{"formula": "TiAlO3", "sg": "Pnma", "case": "-3% uniaxial strain along [010]", "xc": "DFT-PBEsol", "mean atomic volume [Å^3/atom]": 8.8}
{"formula": "CsNa₂Sb", "sg": "#225", "xc": "DFT-r2SCAN", "mean atomic volume [Å^3/atom]": 32.9}
{"formula": "LaLuCu2Ni2", "sg": "P-3m1", "xc": "PET-OMat-S (machine-learned potential)", "mean atomic volume [Å^3/atom]": 18.3}
{"formula": "PAs₃Te₆", "sg": "#11", "xc": "DFT-PBEsol", "mean atomic volume [Å^3/atom]": 27.9}
{"formula": "ordered BaZn₃.₅Cd₀.₅", "sg": "#115", "case": "ε_[110] = +1%, uniaxial", "xc": "SevenNet-0 (machine-learned potential)", "mean atomic volume [Å^3/atom]": 23.6}
{"formula": "YPb₃", "sg": "#221", "xc": "DFT-r2SCAN", "mean atomic volume [Å^3/atom]": 28.7, "experimental value": "volume = 28.05 Å³/atom (diffraction)"}
{"formula": "FeAlSn", "sg": "I4mm", "xc": "WC", "mean atomic volume [Å^3/atom]": 15.3}
{"formula": "ordered Sn₁.₅Si₁.₅C₄", "sg": "#160", "case": "4.5 GPa", "xc": "DFT-PBEsol", "mean atomic volume [Å^3/atom]": 11.8}
{"formula": "MgCuCl₃", "sg": "#148", "xc": "PET-OMAD-S (machine-learned potential)", "mean atomic volume [Å^3/atom]": 21.2}
{"formula": "Ga7AlTe2Se6", "sg": "P3m1", "case": "+2% uniaxial strain along [1-100]", "xc": "PET-MAD-S 1.6+D3(BJ) (machine-learned potential)", "mean atomic volume [Å^3/atom]": 26.1}
{"formula": "Ta₂Se₅", "sg": "#59", "case": "ε_biax = -2% in the (001) plane", "xc": "r2SCAN+D3(BJ)", "mean atomic volume [Å^3/atom]": 31.3}
{"formula": "Fe₂ZrGe₂", "sg": "#139", "xc": "DFT-PBEsol", "mean atomic volume [Å^3/atom]": 14.5}
{"formula": "D022 NbAl3", "sg": "I4/mmm", "xc": "revTPSS", "mean atomic volume [Å^3/atom]": 15.7}
{"formula": "AsAlNSb", "sg": "P3m1", "xc": "DFT-PBEsol", "mean atomic volume [Å^3/atom]": 20.4}
{"formula": "Hf8Ru3Au", "sg": "P4/mmm", "xc": "DFT-HSE06", "mean atomic volume [Å^3/atom]": 19.1}
{"formula": "Nb₇W₅", "sg": "#65", "xc": "DFT-r2SCAN", "mean atomic volume [Å^3/atom]": 17.0}
{"formula": "KAsTe3", "sg": "Immm", "xc": "DFT (LDA)", "mean atomic volume [Å^3/atom]": 33.0}
{"formula": "Re₂Ti₂S₃Te₅", "sg": "#156", "xc": "optB88-vdW", "mean atomic volume [Å^3/atom]": 24.3}
{"formula": "LaHfNO₂", "sg": "#51", "xc": "r2SCAN+rVV10", "mean atomic volume [Å^3/atom]": 13.9}
{"formula": "ZrS", "sg": "#129", "xc": "PET-OMat-S (machine-learned potential)", "mean atomic volume [Å^3/atom]": 18.1, "experimental value": "volume = 19.88 Å³/atom (diffraction)"}
{"formula": "stannite Cu₂ZnSiTe₄", "xc": "DFT-r2SCAN", "mean atomic volume [Å^3/atom]": 26.6}
{"formula": "ordered Sn₀.₂Si₀.₈", "sg": "#119", "case": "ε_biax = +1% in the (001) plane", "xc": "DFT-r2SCAN", "mean atomic volume [Å^3/atom]": 23.0}
{"formula": "MgAl₂GeO₆", "sg": "#164", "xc": "rev-vdW-DF2", "mean atomic volume [Å^3/atom]": 10.7}
{"formula": "Ir₅NiSi₆", "sg": "#12", "xc": "MACE-MPA-0 (machine-learned potential)", "mean atomic volume [Å^3/atom]": 13.7}